Within DFT-PBEsol, 3C-SiC is found to have a ΔE relative to R3m of 0.31 meV atom⁻¹. ScTaO4 [#65] (+1.6% biaxial strain in the (001) plane) was studied in DFT-PBEsol, where its longest Sc bond length in the first coordination shell equals 2.185 angstrom and its strain along the (001) plane normal equals -0.877 %. ZrVSi [#129] was studied in DFT-PBEsol, where its density of states within about 0.2 eV of the Fermi energy equals 0.501 states/eV per atom. Within MACE-MPA-0 (machine-learned potential), a sheet of Nb2ReS6 is found to have an E_form of -0.86 eV atom⁻¹. Within DFT-PBEsol, ordered Sn0.5Ge0.5 [#160] (+1% biaxial strain in the (0001) plane) is found to have a mean atomic volume of 29.2 Å3/atom. K4PCl [#187] was studied in DFT-PBE, where its min. optical phonon freq. at Γ (imag. as negative) equals 12.24 cm-1. Within PET-OMat-S (machine-learned potential), GeSi2 [#74] (at 1.5 GPa) is found to have a min. optical phonon freq. at Γ (imag. as negative) of 100.6 cm-1. Within DFT (r2SCAN), Ni2AuAg [#25] is found to have a calculated band gap Eg of 0.00 eV. IrGe [Pnma] (-0.5% biaxial strain in the (001) plane) was studied in PET-OMat-S (machine-learned potential), where its elastic strain energy equals 0.694 meV atom⁻¹ and its ⟨σ∥⟩ (tension positive) equals -1.397 GPa. Within DFT-PBEsol, fergusonite YNbO4 [#15] (remark: doubtful) is found to have a me* of 1.33 m0. Pt3Cd3Ga2 [Pmm2] (at 4 GPa) was studied in DFT-PBEsol (remark: doubtful), where its longest Cd bond length in the first coordination shell equals 2.983 angstrom. Cr3TaCN3 [#156] was studied in DFT-PBE (remark: doubtful: it includes the strain energy of another functional's geometry), where its E_form equals -0.43 eV atom⁻¹. Within DFT-PBE, Zn5SSe3Te [#44] (+0.8% biaxial strain in the (001) plane) (remark: doubtful) is found to have a direction-averaged optical dielectric constant of 7.511 and a direction-averaged n(0) of 2.741. Ge3Si3N8 [P-6] (+3% biaxial strain in the (0001) plane, other dimensions held) was studied in PET-MAD-S 1.6+D3(BJ) (machine-learned potential), where its elastic strain energy equals 31.10 meV atom⁻¹ and its ⟨σ∥⟩ (tension positive) equals 14.10 GPa. Within DFT-PBE, Y2VP2O2 [P-6m2] (at 2.5 GPa) (remark: doubtful) is found to have a density of states within about 0.2 eV of the Fermi energy of 0.340 states/eV per atom. Within MACE-MPA-0 (machine-learned potential), Na2TaNbO6 [#123] (remark: without LO-TO splitting) is found to have a maximum zone-center phonon frequency (no LO-TO splitting) of 883 cm-1. Within DFT (LDA), HgCr2S4 [Fd-3m] (-1% uniaxial strain along [001]) is found to have a calculated band gap Eg of 0.00 eV. In the lab, unstrained HgCr2S4 (spinel, Fd-3m) shows an optical gap of 1.4 eV (298 K). Within WC, FeAg [R-3m] (+1.6% biaxial strain in the (10-10) plane) is found to have a net magnetization of 1.42 Bohr magnetons per atom. Within WC, a sheet of NiClI is found to have a maximum local spin moment of 1.319 Bohr magnetons. Within rev-vdW-DF2, CuInBi [I4mm] is found to have an E_form of 0.16 eV atom⁻¹. Sn2Cd2SSe3 [#6] (at 2 GPa) was studied in DFT (LDA), where its density of states within about 0.2 eV of the Fermi energy equals 0.125 states/eV per atom. Within DFT-PBE, NbMoO5 [Amm2] (at 6 GPa) is found to have a mean atomic volume of 13.3 Å3/atom. MnFe2Co2Ni7 [#47] was studied in PET-OMat-S (machine-learned potential), where its Hill shear modulus equals 89.47 GPa, its Hill Young's modulus EH equals 229.3 GPa, its Poisson's ratio (Hill) equals 0.281, its aggregate compressional wave velocity VP equals 5.822 km s⁻¹, its transverse elastic wave velocity in the polycrystal equals 3.211 km s⁻¹ and its Debye temperature ΘD from the average sound velocity equals 477.7 K. cubic SrTiO3 (-2% biaxial strain in the (001) plane) was studied in rigid-ion Morse (force field), where its mean atomic volume equals 11.8 Å3/atom. In experiments on unstrained SrTiO3 (Pm-3m), the volume is 11.91 Å³/atom (diffraction). Within PBE0, B1 YN (+0.8% biaxial strain in the (001) plane) is found to have a calculated band gap Eg of 1.80 eV. Experimentally, unstrained YN (Fm-3m) has a band gap of 1.5 eV. RuCoSi4 [#166] was studied in WC, where its density of states within about 0.2 eV of the Fermi energy equals 0.328 states/eV per atom. Within PET-OMat-S+D3(BJ) (machine-learned potential), α-quartz SiO2 [#152] (-1% biaxial strain in the (0001) plane) (remark: without LO-TO splitting) is found to have a maximum zone-center phonon frequency (no LO-TO splitting) of 1128 cm-1. In the lab, unstrained SiO2 (P3221) shows a highest zone-centre phonon of 1157 cm⁻¹ (1.5 K, infrared reflectivity fit). MnFeNi2 [#47] (-0.75% biaxial strain in the (010) plane) was studied in MACE-MPA-0 (machine-learned potential), where its mean atomic volume equals 11.5 Å3/atom. InB3N3P [#25] was studied in PBE+D3(BJ), where its E_form equals -0.04 eV atom⁻¹. In2AlP2Sb [#107] was studied in DFT (LDA), where its mean atomic volume equals 22.3 Å3/atom. Within DFT-PBE, YTaO4 [#4] is found to have a mean atomic volume of 12.2 Å3/atom. In the lab, YTaO4 (P2/c) shows a volume of 12.21 Å³/atom (diffraction). Within DFT-PBEsol, ordered Hf0.25Ti0.75 [#123] (+4.5% shear strain between [110] and [001]) is found to have a density of states within about 0.2 eV of the Fermi energy of 1.782 states/eV per atom.